{"compound": "intermetallic ZrGa3", "space_group": "C2/m", "system": "neutral interstitial boron (B(i)), supercell of 32 atoms, under zirconium-rich conditions", "method": "DFT (PBE)", "E_form [eV]": 2.18}
{"compound": "C49-titanium disilicide", "system": "(001) face, 7.2-Å-thick slab", "method": "PET-OMAD-S (machine-learned potential)", "surface energy [J/m2]": 1.86}
{"compound": "BaSr3F4I4", "space_group": "I4mm", "method": "DFT (PBEsol)", "remark": "doubtful: it includes the strain energy of another functional's geometry", "energy relative to the composition-weighted average of BaFI and SrFI in their P4/nmm forms [meV/atom]": 11.98}
{"compound": "InAl2P2As", "space_group": "P3m1", "method": "DFT (PBEsol)", "harmonic average of the effective mass of holes over crystal directions [m_0]": 0.250, "Hill shear modulus [GPa]": 38.59, "isotropic Young's modulus in the Voigt–Reuss–Hill (VRH) scheme [GPa]": 98.85, "elastic stiffness c11 [GPa]": 133.8, "elastic stiffness c12 [GPa]": 49.51}
{"compound": "ZrRuNiSi2", "space_group": "I-4m2", "method": "DFT (PBE)", "volume per atom [Å^3/atom]": 14.7}
{"compound": "ZrTi4N5 (zirconium titanium nitride)", "space_group": "I4/m", "system": "(001) face, 6.4-Å-thick slab", "method": "r2SCAN meta-GGA", "work function [eV]": 2.61}
{"compound": "Na2TaNbO6 (sodium tantalum niobium oxide)", "space_group": "C2", "method": "DFT (PBE)", "mean Na–neighbor distance (4 nearest neighbors) [Å]": 2.355}
{"compound": "intermetallic RuPdZnPb", "space_group": "P4mm", "system": "neutral lead-on-ruthenium antisite (Pb(Ru)), periodic cell with 32 atoms", "method": "r2SCAN meta-GGA", "density of electronic states g(E) within roughly 0.4 eV on either side of the Fermi level [states/eV per atom]": 0.470}
{"compound": "Bi2Se3", "space_group": "Pnma", "system": "(100) surface, 5.8 Å film", "method": "DFT-LDA", "surface energy [J/m2]": 0.23}
{"compound": "InGaAl2As2Sb2", "space_group": "Pm", "system": "cadmium substituting for aluminum (Cd(Al)) (next to 3 As and 1 Sb), +1.2% biaxial strain in the (001) plane (indexed on the ordered cell), 1 in 8", "method": "DFT (PBE)", "cell parameter a [Å]": 7.501, "cell length b [Å]": 4.358, "unit cell dimension c [Å]": 7.550, "⟨d⟩ from the doped site to its 4 NNs [Å]": 2.742, "volume change per atom [%]": 0.741}
{"compound": "Zn2SSe", "space_group": "P-4m2", "system": "neutral selenium vacancy (V(Se)), 32-atom simulation cell, +3% equibiaxial strain parallel to (001)", "method": "DFT (PBE)", "average outward displacement of the defect's nearest neighbors [Å]": -0.124, "largest displacement of a host atom [Å]": 0.739}
{"compound": "SnSe2 (tin diselenide)", "space_group": "Fd-3m", "method": "DFT (PBE)", "polycrystalline longitudinal sound velocity [km/s]": 3.205, "transverse sound velocity v_t of the polycrystalline aggregate [km/s]": 1.870, "Debye temperature from elastic wave velocities [K]": 202.9, "experiment": "SnSe2 (1T, CdI2-type, P-3m1): Debye temperature 180 K (powder, calorimetric, low-temperature heat capacity)"}
{"compound": "face-centered cubic titanium", "system": "(001) face, 4.1-Å-thick slab", "method": "DFT (PBEsol)", "surface energy [J/m2]": 1.61, "experiment": "Ti (phase not stated): mean surface energy 1.7 J/m² (high temperature, printed temperature unit doubtful)"}
{"compound": "Au", "space_group": "I4/mmm", "system": "(001) surface, 10.1 Å film", "method": "DFT (PBEsol)", "remark": "doubtful", "density of electronic states g(E) within roughly 0.2 eV on either side of the Fermi level [states/eV per atom]": 0.266}
{"compound": "NaLiCl2 (sodium lithium chloride)", "space_group": "P4/mmm", "system": "(110) face, 13.4-Å-thick slab", "method": "DFT (PBE)", "E_vac − E_VBM [eV]": 6.70}
{"compound": "AuAgTe4 (gold silver telluride)", "space_group": "P2/c", "system": "lead substituting for silver (Pb(Ag)), 1/4 substitution", "method": "DFT (PBEsol)", "calculated E_gap (HOMO-LUMO) [eV]": 0.000}
{"compound": "Sc4InAl2GaN8", "space_group": "P2/m", "system": "Ge substituting for Al, 1 in 4", "method": "DFT (PBEsol)", "calculated E_gap (HOMO-LUMO) [eV]": 0.000}
{"compound": "HgZnSe2", "space_group": "P63mc", "method": "Stillinger-Weber (force field)", "elastic stiffness c44 [GPa]": 17.42, "Poisson's ratio from the Hill-averaged bulk and shear moduli": 0.331, "polycrystalline longitudinal sound velocity [km/s]": 3.573, "transverse sound velocity v_t of the polycrystalline aggregate [km/s]": 1.798, "Debye temperature from elastic wave velocities [K]": 204.5}
{"compound": "W6C5 (tungsten carbide)", "space_group": "C2/m", "system": "(110) face, 8.7-Å-thick slab", "method": "DFT-LDA", "density of electronic states g(E) within roughly 0.2 eV on either side of the Fermi level [states/eV per atom]": 0.378}
{"compound": "marcasite-type ruthenium diantimonide", "space_group": "Pnnm", "system": "neutral antimony-on-ruthenium antisite (Sb(Ru)), (001) biaxial strain ε = -2.4%, 24-atom cell, Sb-rich limit", "method": "rSCAN", "remark": "doubtful: it includes the strain energy of another functional's geometry", "E_form [eV]": 2.82}
{"compound": "InGa", "space_group": "Pm-3m", "system": "(110) surface, 10.0 Å film", "method": "DFT (PBEsol)", "work function [eV]": 3.92}
{"compound": "MnB2 (manganese diboride)", "space_group": "P6/mmm", "method": "MACE-MPA-0 (machine-learned potential)", "remark": "not the ground state", "volume per atom [Å^3/atom]": 7.1, "experiment": "volume 7.92 Å³/atom (diffraction)"}
{"compound": "TiTaC", "space_group": "Imma", "system": "Nb substituting for Ti, 1 in 8", "method": "PET-MAD-S 1.6 (machine-learned potential)", "remark": "doubtful: it relaxed to a cell whose proportions differ from the given one's by over 8%", "substitutional energy [eV]": 0.33}
{"compound": "MoSSe", "system": "Cl substituting for Se in a sheet, 25% Cl", "method": "r2SCAN meta-GGA", "thickness between the outermost atoms [Å]": 3.304, "⟨d⟩ from the doped site to its 3 NNs [Å]": 2.526, "ΔA_atom/A_atom [%]": 0.847}